With DFT (r2SCAN), we obtain for hexagonal WC (P-6m2) (cell parameters taken from WN) a density of states within about 0.2 eV of the Fermi level of 0.139 states/eV per atom.

Calculations on orthorhombic FeCo2Pd (Pmmm) with DFT-PBEsol yield a density of states within about 0.2 eV of the Fermi level of 0.955 states/eV per atom, a mean Fermi velocity of 2.935 10⁵ m/s, a spin polarisation near the Fermi level of -65.65 % and a largest spin moment on one atom of 2.618 μB.

Calculations on breithauptite (NiSb) (P63/mmc) (+2% biaxial strain in the (0001) plane) with DFT-PBEsol yield a density of states within about 0.2 eV of the Fermi level of 0.571 states/eV per atom, a mean Fermi velocity of 5.648 10⁵ m/s, an energy relative to the unstrained cell of 8.376 meV/atom and a mean in-plane stress, positive in tension of 3.916 GPa.

With PBEsol+SOC, we obtain for orthorhombic TaW (Cmmm) (-4.5% uniaxial deformation along [010], cell otherwise fixed) a density of states within about 0.2 eV of the Fermi level of 0.678 states/eV per atom and a mean Fermi velocity of 6.798 10⁵ m/s.

Calculations on orthorhombic Si2CGe (Pmn21) ((001) in-plane biaxial strain of +1.5%, no out-of-plane cell relaxation) with TPSS yield a density of states within about 0.2 eV of the Fermi level of 0.108 states/eV per atom, an energy relative to the unstrained cell of 5.344 meV/atom and a mean in-plane stress, positive in tension of 3.848 GPa.

With DFT (r2SCAN), we obtain for LaRhSi3 (I4mm) a density of states within about 0.2 eV of the Fermi level of 0.334 states/eV per atom.

Calculations on CrPtTe4 (P2/m) (at 8 GPa) with DFT-PBE yield a density of states within about 0.2 eV of the Fermi level of 0.326 states/eV per atom, a spin polarisation near the Fermi level of 8.27 % and a largest spin moment on one atom of 3.235 μB.

With revPBE, we obtain for tetragonal TaTiN2 (P4/mmm) (+0.8% (001) biaxial strain) a density of states within about 0.2 eV of the Fermi level of 0.453 states/eV per atom, a mean Fermi velocity of 8.249 10⁵ m/s, an energy relative to the unstrained cell of 2.669 meV/atom and a mean in-plane stress, positive in tension of 5.548 GPa.

With WC, we obtain for hexagonal BeReN2 (P63/mmc) a density of states within about 0.2 eV of the Fermi level of 0.509 states/eV per atom.

Calculations on B5N3P2 (R3m) (on the lattice of B5N3As2) with DFT-PBEsol yield a density of states within about 0.2 eV of the Fermi level of 0.045 states/eV per atom.

With DFT-PBEsol, we obtain for TiVSiGe (Pm) (+1.6% biaxial strain in the (010) plane, other dimensions held) a density of states within about 0.2 eV of the Fermi level of 0.659 states/eV per atom, a mean Fermi velocity of 3.331 10⁵ m/s, an energy relative to the unstrained cell of 6.433 meV/atom and a mean in-plane stress, positive in tension of 4.386 GPa.

With AM05, we obtain for cubic NbMn2Al (Fm-3m) (cell parameters taken from NbRu2Al) a density of states within about 0.2 eV of the Fermi level of 0.865 states/eV per atom, a mean Fermi velocity of 2.056 10⁵ m/s, a spin polarisation near the Fermi level of -93.19 % and a largest spin moment on one atom of 1.221 μB.

Calculations on hexagonal TiMoS4 (P-6m2) (-1% axial strain in the [1-100] direction) with optB88-vdW (remark: doubtful) yield a density of states within about 0.2 eV of the Fermi level of 0.171 states/eV per atom.

Calculations on hexagonal TiN (P63/mmc) with r2SCAN+rVV10 yield a density of states within about 0.2 eV of the Fermi level of 0.492 states/eV per atom.

Calculations on anti-CdI2-type Ti2O (P-3m1) with DFT-PBEsol yield a density of states within about 0.2 eV of the Fermi level of 0.362 states/eV per atom.

With DFT-PBE, we obtain for trigonal In2AlNP2 (P3m1) (at 4.5 gigapascals) a density of states within about 0.2 eV of the Fermi level of 0.087 states/eV per atom.

With r2SCAN+rVV10, we obtain for monoclinic Ge2In2STe4 (Cm) (at 8 gigapascals) a density of states within about 0.2 eV of the Fermi level of 0.266 states/eV per atom.

With DFT (LDA), we obtain for HfMoN2 (P-3m1) (+1% biaxial strain in the (0001) plane) (remark: doubtful) a density of states within about 0.2 eV of the Fermi level of 0.284 states/eV per atom.

Calculations on Ta2VN3 (P-6) (+0.8% uniaxial strain along [1-100]) with DFT-PBEsol (remark: doubtful) yield a density of states within about 0.2 eV of the Fermi level of 0.189 states/eV per atom.

With DFT-PBE, we obtain for orthorhombic NaCd (Pmmn) a density of states within about 0.2 eV of the Fermi level of 0.390 states/eV per atom.

Calculations on orthorhombic Co2RuSi6 (Immm) with DFT (LDA) yield a density of states within about 0.2 eV of the Fermi level of 0.439 states/eV per atom.

Calculations on orthorhombic BeGeCTe (I212121) (-2.4% axial strain in the [100] direction) with DFT (r2SCAN) yield a density of states within about 0.2 eV of the Fermi level of 0.098 states/eV per atom, an energy relative to the unstrained cell of 3.131 meV/atom and a uniaxial stress, positive in tension of -2.335 GPa.

Calculations on LaNi2BiSi (I4mm) (on the lattice of LaNi2SnSi) with DFT (r2SCAN) yield a density of states within about 0.2 eV of the Fermi level of 0.503 states/eV per atom.

With DFT-PBEsol, we obtain for tetragonal ZrSiSe4 (P-4m2) (at 1 gigapascals) a density of states within about 0.2 eV of the Fermi level of 0.182 states/eV per atom.

With RPBE, we obtain for GePbCSn (P3m1) (remark: doubtful) a density of states within about 0.2 eV of the Fermi level of 0.276 states/eV per atom.

Calculations on Hf3TiVN5 (Imm2) with DFT-PBE (remark: doubtful) yield a density of states within about 0.2 eV of the Fermi level of 0.560 states/eV per atom.

Calculations on HfAlC2 (R-3m) with DFT (r2SCAN) yield a density of states within about 0.2 eV of the Fermi level of 0.512 states/eV per atom and a mean Fermi velocity of 4.697 10⁵ m/s.

Calculations on orthorhombic TiMoAl4 (Amm2) (-1% (010) biaxial strain) with DFT-PBEsol yield a density of states within about 0.2 eV of the Fermi level of 0.669 states/eV per atom, an energy relative to the unstrained cell of 1.990 meV/atom and a mean in-plane stress, positive in tension of -1.914 GPa.

With DFT (r2SCAN), we obtain for monoclinic W3Pd2Si4 (C2/m) a density of states within about 0.2 eV of the Fermi level of 0.550 states/eV per atom.

With DFT-PBEsol, we obtain for rhombohedral Li4In2GaAs (R-3m) (+1.6% axial strain in the [11-20] direction) a density of states within about 0.2 eV of the Fermi level of 0.285 states/eV per atom, an energy relative to the unstrained cell of 0.558 meV/atom and a uniaxial stress, positive in tension of 0.631 GPa.

With DFT (r2SCAN), we obtain for monoclinic Ag3In3SnSb (Pm) a density of states within about 0.2 eV of the Fermi level of 0.362 states/eV per atom.

Calculations on cubic CoTi (Pm-3m) with DFT-PBEsol yield a density of states within about 0.2 eV of the Fermi level of 1.066 states/eV per atom, a mean Fermi velocity of 3.224 10⁵ m/s, an elastic constant C12 of 150.8 GPa, an elastic constant C44 of 64.73 GPa and a largest spin moment on one atom of 0.750 μB. When it is measured, the C12 is 129 GPa (rectangular parallelepiped resonance) and the C44 is 68 GPa (rectangular parallelepiped resonance).